First-principles data

Crystal; Space group; Case; Method; Remark; Result; lab value
orthorhombic perovskite BaTiO3; -; -2.4% (001) biaxial strain, out-of-plane dimension fixed; PBEsol; -; theoretical smallest valence-to-conduction band gap at the same k-point 2.057 eV; unstrained BaTiO3 (tetragonal, P4mm): smallest direct gap = 3.13 eV (single crystal, 298 K, from k^2 extrapolation, optical absorption edge)
AlCu; P63/mmc, hexagonal; -; PBE; doubtful; length of lattice vector c 4.906 angstrom; -
LiCaMg2; P4/mmm, tetragonal; +3.6% (001) biaxial strain; SCAN; doubtful; strain energy 9.133 meV atom⁻¹; -
PtAu; P-6m2; +0.75% biaxial strain in the (0001) plane; PBEsol; -; "a 2.804 angstrom; length of lattice vector c 4.731 angstrom; density ρ 20.21 g/cm3; avg. NN distance rNN 2.804 angstrom; shortest center-to-vertex distance in the Au coordination polyhedron 2.804 angstrom; maximum first-shell bond length around gold 2.866 angstrom"; -
B2 NbRu; Pm-3m; -; r2SCAN+SOC; -; volume per atom 15.8 A^3/atom; volume = 16.14 Å³/atom (diffraction)
NbSnS4; P2/m, monoclinic; -; PBE+D3(BJ); -; DOS within ~0.2 eV of EF 0.444 states/eV per atom; -
La2O3; Pbcn; -; PBEsol; doubtful; directional harmonic mean hole mass ⟨1/mh*⟩⁻¹ 1.712 mₑ; -
PbCdSeTe; R3m, rhombohedral; -; PBE+D3(BJ); -; directional harmonic mean hole mass ⟨1/mh*⟩⁻¹ 0.742 mₑ; -
SnSi2; Fm-3m, cubic; -; LDA; -; "DOS within ~0.2 eV of EF 0.600 states/eV per atom; mean magnitude of the group velocity on the Fermi surface 10.71 10⁵ m/s"; -
BaMn2Sb2; I4/mmm; +1.2% uniaxial strain along [110]; PBE; not the ground state; "DOS within ~0.2 eV of EF 0.816 states/eV per atom; degree of spin polarisation around EF -41.03 %; largest local magnetic moment (spin contribution) 4.089 μB"; BaMn2Sb2 (I4/mmm): ordered moment = 3.83 μB (for Mn, at 6 K, by neutron diffraction, on a single crystal)
NbSi3C2Ge2; P3m1; -; LDA; doubtful: it includes the strain energy of another functional's geometry; formation energy 0.15 eV per atom; -
L12 Pt3Ga; -; -; PBE; -; volume per atom 15.3 A^3/atom; Pt3Ga (P4/mbm): volume = 14.76 Å³/atom (diffraction)
NaNbO3; R3m, rhombohedral; -; revPBE; without LO-TO splitting; top zone-centre optical mode 604 cm-1; -
Pb2ZrTiO6; P4mm, tetragonal; -; MACE-MPA-0 (machine-learned potential); doubtful: it relaxed to a cell whose proportions differ from the given one's by over 8%; volume per atom 14.7 A^3/atom; -
MgZn3O4; P3m1, trigonal; +1% uniaxial strain parallel to [0001]; PBEsol; doubtful: the differences between the cells may be largely numerical noise or rounding; electron effective mass m* 0.19 mₑ; -
NbWSe3Te; P3m1, trigonal; -; vdW-DF; -; DOS within ~0.2 eV of EF 0.558 states/eV per atom; -
MnO; I-4m2, tetragonal; -; PBE; -; "density ρ 4.629 g/cm3; avg. NN distance rNN 2.024 angstrom; a 3.386 angstrom; length of lattice vector c 4.440 angstrom; mean bond length between the Mn site and its 4 nearest neighbours 2.024 angstrom"; MnO (rocksalt, Fm-3m): density = 5.45 g/cm³
Hf3VB4; Pm; -; PET-OMat-S (machine-learned potential); -; "GH 158.5 GPa; VRH Young's modulus 375.4 GPa; Poisson's ratio νH in the Hill approximation 0.184; vL (polycrystal) 6.138 km s⁻¹; polycrystalline shear wave velocity 3.820 km s⁻¹; θD^el 547.0 K"; -
W2MoO9; P4/mmm, tetragonal; at 6 gigapascals; LDA; doubtful; DOS within ~0.4 eV of EF 0.114 states/eV per atom; -
Ga2GeSiO7; Cm, monoclinic; -; PBEsol; -; formation energy -2.07 eV per atom; -
Bi3SbTe6; R3m, rhombohedral; -1.5% (0001) biaxial strain, out-of-plane dimension fixed; r2SCAN+D3(BJ); -; "strain energy 4.618 meV atom⁻¹; ⟨σ∥⟩ (tension positive) -1.462 GPa"; -
CoNi3; Cmmm, orthorhombic; +1% (001) biaxial strain; PBEsol; -; net spin moment 0.91 μB per atom; unstrained CoNi3 (alloy, Fm-3m): saturation moment per atom = 0.9625 μB (magnetic induction)
PdPt5Ge3; Amm2; -; rVV10; -; DOS within ~0.2 eV of EF 0.215 states/eV per atom; -
WVO4; Cmmm, orthorhombic; +1% (001) biaxial strain; LDA; -; "DOS within ~0.2 eV of EF 0.536 states/eV per atom; strain energy 3.348 meV atom⁻¹; ⟨σ∥⟩ (tension positive) 5.677 GPa"; -